First-principles data

Q: What does HSE06@PBE give for Sn₃S₂Se₄ [C2/m]?
A: The calculated smallest direct gap is 1.532 eV.

Task: estimate the HSE06@PBE result for an isolated sheet of Hg₄TeSO₈ [P2] (2-layer slab).
Answer: calculated smallest direct gap 3.072 eV

Q: What does r2SCAN give for the (010) surface of LaCuO₃ [Ama2] (thickness t = 12.7 Å)?
A: The calculated smallest direct gap is 1.131 eV.

Task: estimate the r2SCAN result for the (010) surface of In₅N₂P₃ [Cm] (thickness t = 5.8 Å).
Answer: calculated smallest direct gap 1.002 eV

Task: estimate the r2SCAN result for the (010) surface of Ti₂N₂S [Cmc2₁] (thickness t = 8.9 Å).
Answer: calculated smallest direct gap 2.019 eV

As measured, bulk PbS0.5Se0.5 (alloy, Fm-3m) has a band gap of 0.33 eV (300 K).
Q: What does HSE06 give for the (001) surface of Pb2SSe [I41/amd] (9.0 Å film)?
A: The calculated smallest direct gap is 1.192 eV.

Q: What does HSE06 give for the (110) surface of Sr₃PbTe₄ [P4/mmm] (thickness t = 9.8 Å)?
A: The calculated smallest direct gap is 1.916 eV.

Task: estimate the r2SCAN result for the (11-20) surface of InGa₃AsSb₃ [R3m] (thickness t = 4.3 Å).
Answer: calculated smallest direct gap 1.641 eV

When ZnMoO4 (P2/c) is measured, the optical gap is 3.17 eV (at an unstated temperature, by optical absorption, on a powder of microcrystals).
Task: estimate the r2SCAN result for ZnMoO₄ [P2/c].
Answer: calculated smallest direct gap 2.563 eV

Q: What does PBEsol+D3(BJ) give for an isolated sheet of TeP₂O₆F₂ [P-3] (1L nanosheet)?
A: The calculated smallest direct gap is 4.120 eV.

Task: estimate the HSE06 result for a (010) film of Ga2PAs (about 14 Å thick ({11-20} on the underlying hexagonal axes), with N for the outermost As).
Answer: calculated smallest direct gap 0.955 eV

Task: estimate the TASK result for an isolated sheet of N₂S₃Cl₂ [P2₁] (3-layer slab).
Answer: calculated smallest direct gap 2.093 eV

Task: estimate the HISS result for the (11-20) surface of Al₄NP₃ [R3m] (thickness t = 7.4 Å).
Answer: calculated smallest direct gap 2.849 eV

Q: What does HSE06 give for the (010) surface of Ga₂Al₂PSb₃ [Cm] (thickness t = 6.3 Å)?
A: The calculated smallest direct gap is 0.730 eV.

Task: estimate the HSE06 result for the (110) surface of Cs₂SeCl₆ [Fm-3m] (thickness t = 14.5 Å).
Answer: calculated smallest direct gap 3.622 eV

Task: estimate the BEEF-vdW result for the (11-20) surface of RbCaCl₃ [R3c] (thickness t = 15.1 Å).
Answer: calculated smallest direct gap 4.705 eV

Q: What does HISS+SOC give for the (110) surface of CaZnTeO₅ [C2/c] (thickness t = 10.1 Å)?
A: The calculated smallest direct gap is 4.944 eV.

Q: What does TASK give for the (100) surface of HgZn2SSe2 [I-4m2] (6.0 Å film)?
A: The calculated smallest direct gap is 2.117 eV.

Q: What does MS0 give for the (010) surface of Cs₂WO₂F₄ [C2/m] (thickness t = 12.3 Å)?
A: The calculated smallest direct gap is 2.797 eV.

Task: estimate the HSE06+D3(BJ) result for a sheet of SbBO3 [P-1] (2 layers).
Answer: calculated smallest direct gap 4.922 eV

Task: estimate the HISS result for the (010) surface of BaSrCdPBi [Cmc21] (17.0 Å film).
Answer: calculated smallest direct gap 0.424 eV

Q: What does OFR2 give for Sr₂GeO₄ [Fddd]?
A: The calculated smallest direct gap is 3.700 eV.

Task: estimate the HISS result for the (100) surface of CaInClBr₂ [Cmcm] (thickness t = 8.5 Å).
Answer: calculated smallest direct gap 3.784 eV

Task: estimate the HSE06 result for an isolated sheet of TiSnPtSe₆ [P312] (1L nanosheet).
Answer: calculated smallest direct gap 1.369 eV